DFT results

- Li2 O5 Si2 [No. 3], substitutional vanadium impurity at the Si site, 1 in 8: PBE lattice constant a 5.901 Å, b-axis lattice constant 4.879 Å, c 8.039 Å, average of the 4 shortest interatomic distances from the doping site 1.798 Å, atomic volume change ΔΩ/Ω0 2.055 %
- ordered Sb₂S₁.₅Se₀.₅Te, sheet: PW91 (remark: doubtful) EA 4.4 eV
- ordered Na₀.₅Li₀.₅AlO₂ [No. 12], Vac_O⁰ defect (6-fold site), 32-atom cell: PBEsol average nearest-neighbor outward relaxation at the defect site 0.014 Å, largest displacement of a host atom 0.105 Å
- L12 LaPb3 [Pm-3m], (111) surface, 5.7 Å film: PBE (remark: doubtful) average DOS within approximately ±0.2 eV of the Fermi level 0.810 states/eV per atom
- delta′-Ti₂N, (100)-oriented surface, 10.3 Å film: PBEsol density of states at the Fermi level 0.785 states/eV per atom
- F6 La1 Lu1 [No. 10]: PBE calculated largest gap near EF 6.433 eV, calculated energy separation between the highest filled and lowest empty states 6.433 eV
- Mo1 S1 Te1 [No. 8]: PBE0@PBE calculated energy band gap 1.7 eV
- Au2 Cu1 Sn3 [No. 164]: PBEsol incompressibility 91 GPa
- Al2 Ga1 N3 [No. 156]: PBE calculated largest gap near EF 2.781 eV, calculated energy separation between the highest filled and lowest empty states 2.781 eV; vs observed: Al2 Ga1 N3 (alloy, P63mc): band gap = 4.87 eV (film, optical transmittance and reflectance)
- S1 Ta1 Te1 [No. 160]: LDA (VWN) average DOS within approximately ±0.2 eV of the Fermi level 0.728 states/eV per atom, average Fermi velocity 3.917 10⁵ m/s
- Ni1 Pd1 [No. 166], (11-20)-oriented surface, 8.1 Å film: LDA net magnetization 0.5 Bohr magnetons per atom
- As1 Cu1 Si1 Zr1 [No. 129], (100)-oriented surface, 9.1 Å film: optB88-vdW average DOS within approximately ±0.2 eV of the Fermi level 0.403 states/eV per atom
- Hf1 S1 Se1 [No. 12], sheet, 1 layer: GLLB-SC calculated smallest direct gap 1.462 eV
- In2 Pt1 [No. 225], (111)-oriented surface, 18.7 Å film: PBE WF 4.0 eV
- Al4 As1 B4 N7 [No. 6], C_N defect (site 2 of 7), 14.3% C: LDA average DOS within approximately ±0.4 eV of the Fermi level 0.031 states/eV per atom
- rocksalt CdS [No. 225]: RPBE V/N 22 Å3/atom; vs observed: CdS (F-43m): volume = 24.81 Å³/atom (diffraction)
- Mg2 Si1, (110) film, about 11 Å thick: HSE06 EA 3.5 eV
- Au2 Ni3 Pd2 Pt1 [No. 42]: EAM (force field) incompressibility 166 GPa
- C1 Hf1 N2 Zr2 [No. 156], P_N defect (next to 3 Hf and 3 Zr), 12.5% P: PBE lattice constant a 3.309 Å, c 8.108 Å, average of the 6 shortest interatomic distances from the doping site 2.463 Å, atomic volume change ΔΩ/Ω0 4.202 %
- Ag1 Cl2 Li1 [No. 123], (110)-oriented surface, 13.3 Å film: MS2 EA 3.3 eV
- C2 Pb1 Si1 [No. 156], Si_C⁰ defect (site 6 of 6), 36-atom cell, from the pure elements: r2SCAN (remark: doubtful: it includes the strain energy of another functional's geometry) E_f 1.5 eV
- Ga1 In1 O3 [No. 148], (0001)-oriented surface, 9.4 Å film: PBEsol EA 4.5 eV
- BiSbTe3 [P2/m], sheet, 1 layer: LDA valence band maximum below the vacuum level 5.3 eV
- Au2 O3 [No. 43], (010)-oriented surface, 9.6 Å film: HSE06@PBE EA 6.2 eV